DFT results

Formula; Space group; Case; Functional; Remark; Result; experiment
ordered Hf0.5Zr0.5O; P321; -; DFT-LDA; -; average DOS within approximately ±0.4 eV of the Fermi level 0.085 states/eV per atom; -
C1 Ge3 Pb1 Si3; Pmm2; +3.6% biaxial strain in the (100) plane; DFT-LDA; -; "average DOS within approximately ±0.2 eV of the Fermi level 0.056 states/eV per atom; ΔE vs. the undeformed cell 28.56 meV/atom; direction-averaged in-plane stress σip (positive for tension) 5.984 GPa"; -
Pt7 Sc1; Fm-3m; -; r2SCAN meta-GGA; -; V/N 15.5 Å^3/atom; -
Mg3 S4 Sn1; P4/mmm; -; GGA-PBEsol; -; minimum optical phonon frequency ω_min at the Γ point (imaginary modes negative) 67.71 1/cm; -
ordered In0.2Ga0.8P0.4As0.6; R3m; at 2 GPa; DD-r2SCANH; -; calculated bandgap energy 1.64 eV; -
ZnRhCuSi; F-43m; -; r2SCAN meta-GGA; -; "ρ_calc 8.468 g/cm³; mean nearest-neighbour distance 2.549 Å; a 5.886 Å; ⟨dNN⟩ (Zn site, 8-fold coordination) 2.549 Å"; -
RbSbTe2; R-3m; -; HLE17; -; electron band mass 0.20 m_0; -
ordered W0.5Mo1.5Nb; Cmmm; -; GGA-PBEsol; -; V/N 16.0 Å^3/atom; -
ordered In0.4Ga0.6As0.8Sb0.2; R3m; -; PET-OMAD-S (machine-learned potential); without LO-TO splitting; highest-frequency Γ mode without LO–TO splitting 249 1/cm; -
HfAu2; I4/mmm; -; HSE06 hybrid DFT; doubtful: it includes the strain energy of another functional's geometry; heat of formation -0.57 eV atom⁻¹; -
S1 Se2 Sr3; Immm; -; PET-OMAD-S (machine-learned potential); -; "Hill shear modulus 29.00 GPa; polycrystalline Young's modulus (Hill) 72.70 GPa; VRH Poisson's ratio 0.253; longitudinal sound velocity vl (polycrystalline) 4.482 km/s; transverse sound velocity vt of the polycrystalline aggregate 2.576 km/s; ΘD (elastic) 278.3 K"; -
La2RuSe; P4/mmm; -; mBEEF; doubtful; average Fermi velocity 2.832 10⁵ m/s; -
Cu1 Hf1 Ru1 Si2; I-4m2; +2.25% biaxial strain in the (001) plane; HISS; -; V/N 14.7 Å^3/atom; -
cinnabar (mercury sulfide); -; -; DFT-LDA; -; calculated bandgap energy 0.91 eV; band gap 2.0 eV
Nb2 Ti6 V1 Zn3; Cmmm; +1.2% biaxial strain in the (001) plane; GGA-PBEsol; -; V/N 15.7 Å^3/atom; -
C2 Si1 Zr3; P63/mmc; -; HSE06 hybrid DFT; -; minimum optical phonon frequency ω_min at the Γ point (imaginary modes negative) 67.33 1/cm; -
KTaF6 (potassium hexafluorotantalate); R-3; on the lattice of TlTaF6; HSE06 hybrid DFT; -; calculated bandgap energy 8.66 eV; -
Al1 Ni4 Zn3; I4/mmm; -; SevenNet-l3i5 (machine-learned potential); -; heat of formation -0.37 eV atom⁻¹; -
Hf1 N6 Ti3 Zr2; C2/m; -; r2SCAN meta-GGA; -; "ρ_calc 7.592 g/cm³; mean nearest-neighbour distance 2.178 Å; a 5.418 Å; b lattice parameter 9.385 Å; length of lattice vector c 5.377 Å; angle between the a and c axes of the conventional cell 109.6 deg"; -
delta′-dititanium nitride; I41/amd; -3% biaxial strain in the (100) plane; GGA-PBEsol; -; V/N 11.8 Å^3/atom; unstrained Ti2N (I41/amd): volume 12.58 Å³/atom (diffraction)
Al2 As3 In5 P4; R3m; -; HSE06 hybrid DFT; -; calculated bandgap energy 1.26 eV; -
Cu1 Ni4 Rh3; P4/mmm; -; MACE-MPA-0 (machine-learned potential); -; incompressibility 200 GPa; -
Cd4ZnS3Se2; R3m; -; TM; -; electron band mass 0.12 m_0; -
Ba2AlNbO6 (barium aluminum niobate); Fm-3m; +3% uniaxial strain along [111], other dimensions held; GGA-PBEsol; -; "minimum optical phonon frequency ω_min at the Γ point (imaginary modes negative) 118.9 1/cm; mean electronic dielectric constant ε∞ 4.943; orientationally averaged refractive index in the long-wavelength limit 2.223; refractive index difference ne − no 0.011"; -
Cd1 Co2 P2; I4/mmm; +1.5% biaxial strain in the (100) plane, other dimensions held; r2SCAN meta-GGA; -; minimum optical phonon frequency ω_min at the Γ point (imaginary modes negative) 104.8 1/cm; -
Se2 Sr3 Te1; P-3m1; -; GGA-PBEsol; -; "second-order elastic constant C13 29.12 GPa; second-order elastic constant C33 66.83 GPa; second-order elastic constant C44 34.89 GPa; VRH Poisson's ratio 0.239; longitudinal sound velocity vl (polycrystalline) 4.015 km/s; transverse sound velocity vt of the polycrystalline aggregate 2.353 km/s"; -
Sr2Rh3Sn; R-3m; -; GGA-PBEsol; -; incompressibility 105 GPa; -
Al1 Lu1 O6 Sc2; R3; -; GGA-PBEsol; -; "directionally averaged hole effective mass (harmonic mean) 1.947 m_0; Hill shear modulus 85.22 GPa; polycrystalline Young's modulus (Hill) 222.3 GPa; second-order elastic constant C11 331.0 GPa; second-order elastic constant C12 159.9 GPa; second-order elastic constant C13 119.5 GPa"; -
Au2 Sn1 Te3; Cmc21; -; rVV10; doubtful: the cells may differ in a second way, such as a distortion that only some of them made, so their differences needn't come from the stated change; heat of formation -0.01 eV atom⁻¹; -
3C-silver; -; +2% uniaxial strain along [110], other dimensions held; WC; -; "average DOS within approximately ±0.2 eV of the Fermi level 0.262 states/eV per atom; average Fermi velocity 14.39 10⁵ m/s; Drude plasma energy ħω_p averaged over directions 9.219 eV; directionally averaged resistivity–mean free path product 8.495 10⁻¹⁶ Ω m²; ΔE vs. the undeformed cell 3.576 meV/atom; uniaxial stress σ (positive in tension) 3.264 GPa"; unstrained Ag (Fm-3m): plasma energy 8.81 eV
full-Heusler VRu2Si; -; at 10 GPa; SevenNet-0 (machine-learned potential); not the ground state; V/N 12.7 Å^3/atom; -
Ga2O3 (gallium(III) oxide); R3m; -; r2SCAN+D3(BJ)-ATM; -; V/N 10.1 Å^3/atom; Ga2O3 (C2/m): volume 10.44 Å³/atom (273 K, diffraction)